First-principles data

Q: What does r2SCAN+rVV10 give for GeAs$_2$Te$_4$ [R-3m]?
A: The volume is 27 Å3/atom.

As measured, LuNaS2 (R-3m) has a volume of 21.69 Å³/atom (300 K, diffraction).
Q: What does r²SCAN give for LuNaS$_2$ [R-3m]?
A: The volume is 22 Å3/atom.